B3LYP, of the electrons alone, at long wavelengths gives Li2Ti3Pd2AuInAl2 in Imm2 a birefringence of 0.110 and a refractive index of 4.837. In the lab, TlInSe2 (I4/mcm) shows a refractive index of 3.26 (at 1150 nm, along c, Sellmeier fit to earlier ellipsometry data). r2SCAN, of the electrons alone, at long wavelengths predicts that TlInSe2 in Fd-3m has a birefringence of 0.000 and a refractive index of 3.778. HSE06, of the electrons alone, at long wavelengths gives Na3LiPd2C8 in Pm a birefringence of 0.585 and a refractive index of 2.030. r2SCANh, of the electrons alone, at long wavelengths predicts that ScSbS3 in Pnma has a birefringence of 0.082 and a refractive index of 2.937. r2SCANh, of the electrons alone, at long wavelengths gives MgAu2O4 in I4_1/a a birefringence of 0.311 and a refractive index of 2.500. r2SCAN, of the electrons alone, at long wavelengths gives CaSnTe2 in Pm a birefringence of 0.511 and a refractive index of 4.525. r2SCAN, of the electrons alone, at long wavelengths predicts that La2MgO4 in Pbam has a birefringence of 0.084 and a refractive index of 2.078. PBE0, of the electrons alone, at long wavelengths gives Mg2Ti3O8 in P-1 a birefringence of 0.335 and a refractive index of 2.048.